First-principles data

Within r2SCAN0, rhombohedral silver tantalate (R3c, #161) is found to have a heat of formation of -2.29 eV/atom. In experiments on NbFe2 (P63/mmc), the formation enthalpy is -11.1 kcal/mol (298 K). C14 Laves phase NbFe$_2$ (P6$_3$/mmc, #194) was studied in rev-vdW-DF2, where its heat of formation equals -0.18 eV/atom. cubic ErPdBi (F-43m, #216) was studied in OFR2, where its heat of formation equals -1.00 eV/atom. half-Heusler zirconium nickel tin was studied in DFT (PBE), where its heat of formation equals -0.69 eV/atom. monoclinic Pr$_2$Te$_4$O$_{11}$ (C2/c, #15) was studied in BEEF-vdW, where its heat of formation equals -1.83 eV/atom. Measurements on BeI2 (phase not stated) find a formation enthalpy of -192.5 kJ/mol (298.15 K). β-beryllium iodide was studied in r2SCAN0, where its heat of formation equals -0.74 eV/atom. Within vdW-DF2, orthorhombic Ba$_2$InSbSe$_5$ (Cmc2$_1$, #36) is found to have a heat of formation of -1.25 eV/atom. orthorhombic Ba$_2$YInSe$_5$ (Cmc2$_1$, #36) was studied in HSE06+D3, where its heat of formation equals -1.94 eV/atom. In the lab, NdPO4 (P21/c) shows a formation enthalpy of -1965 kJ/mol, or -3.394 eV/atom (monazite, powder, 298.15 K, high temperature drop solution calorimetry). NdPO4 (P21/c) was studied in r2SCANh, where its heat of formation equals -3.30 eV/atom. When Tl2Te (C2/c) is measured, the formation enthalpy is -19.2 kcal/mol (298 K). monoclinic dithallium telluride (C2/c, #15) was studied in HSE06 hybrid DFT, where its heat of formation equals -0.34 eV/atom. Within PBE+D3, monoclinic gadolinium calcium oxoborate (Cm, #8) is found to have a heat of formation of -3.06 eV/atom. tetragonal CeCu2Si2 (I4/mmm) was studied in vdW-DF3-opt2, where its heat of formation equals -0.57 eV/atom. Na2Be4(B2O5)(BO3)2 (P1) was studied in rVV10, where its heat of formation equals -2.65 eV/atom. D022 VNi3 (I4/mmm) was studied in PBE+D3, where its heat of formation equals -0.26 eV/atom. In experiments on ZrCl4 (P2/c), the formation enthalpy is -981.1 kJ/mol. monoclinic zirconium(IV) chloride (P2/c, #13) was studied in vdW-DF-cx, where its heat of formation equals -1.97 eV/atom. In experiments on CsO2 (I4/mmm), the formation enthalpy is -289.73 kJ/mol, or -1.001 eV/atom (298 K). Within r2SCAN0, tetragonal CsO2 (I4/mmm) is found to have a heat of formation of -0.92 eV/atom.